Formula, Symmetry, Case, measured, Theory, Remark, Result
HfO2 (hafnium oxide), P4_2/nmc, "(110) biaxial strain, ε = -1%", "unstrained HfO2 (monoclinic, P21/c): highest zone-centre phonon 774 cm⁻¹ (highest Raman-active mode, Raman spectroscopy)", WC, without LO-TO splitting, ω_max(Γ) 677 cm-1
K2Co2O3F2, Cm, -, -, r2SCAN, -, magnetic moment 0.00 μB per atom
Pt2CuAl, P4/mmm, "+3.6% uniaxial strain along [001], other dimensions held", -, LDA, -, calculated energy band gap 0.00 eV
B2 ruthenium aluminide, Pm-3m, -, -, BLYP, without LO-TO splitting, ω_max(Γ) 270 cm-1
CuP2, P21/c, +0.8% uniaxial strain along [010], "CuP2 (monoclinic, P21/c): highest zone-centre phonon 496 cm⁻¹ (film, 300 K, Raman)", PBEsol, without LO-TO splitting, ω_max(Γ) 486 cm-1
MnNbP2, P-3m1, at a pressure of 3 GPa, -, PBE, -, N(E) within ~0.2 eV of EF 0.563 states/eV per atom; average vF 3.107 10⁵ m/s; spin polarization around the Fermi energy -8.77 %; highest spin magnetic moment among all atomic sites 1.957 μB
HfPt2SSe5, -, "2D sheet, uniaxial strain εxx = +1%, x ∥ shortest lattice vector", -, PBE, -, lattice parameter a 3.766 Å; unit cell dimension b 18.64 Å; mean nearest-neighbor separation 2.524 Å; thickness between the outermost atoms 3.183 Å; shortest Hf–neighbor distance in the first coordination shell 2.528 Å; longest Hf bond length in the first coordination shell 2.757 Å
Sr2ZrHfO6, P4/mbm, -, -, MACE-MPA-0 (machine-learned potential), -, average volume per atom 14.2 Å³/atom